crystal	symmetry	system	theory	remark	result	experimental value
Mg2B	P-3m1	-	SevenNet-0 (machine-learned potential)	-	wavenumber of the lowest-lying optical phonon at the Brillouin zone centre (negative if imaginary) 48.75 cm^-1	-
post-perovskite MgGeO3	Cmcm	+0.75% uniaxial strain along [010]	r²SCAN50	-	calculated energy band gap 8.3 eV	unstrained MgGeO3 (Pbca): optical gap 5.68 eV (polycrystal, 295 K, diffuse reflectance)
NbTiMo2	F-43m	-	HSE06	-	bulk modulus 213 GPa	-
TaNi	P4/mmm	on the lattice of TaPt	SevenNet-l3i5 (machine-learned potential)	without LO-TO splitting	maximum zone-center phonon frequency (no LO-TO splitting) 102 cm^-1	-
bismuth oxide fluoride	R-3m	-	HSE06	-	V/N 16 Å3/atom	BiOF (P4/nmm): volume 14.66 Å³/atom (diffraction)
AuHg2GaTe4	I-42m	-	LDA	doubtful: it includes the strain energy of another functional's geometry	formation energy from the elements -0.1 eV/atom	-
Hf2TaVS4Se4	C2/m	-	r²SCAN+rVV10	-	calculated energy band gap 0.0 eV	-
LiTaOsSi	F-43m	-	SCAN	-	directionally averaged hole effective mass (harmonic mean) 0.482 m0	-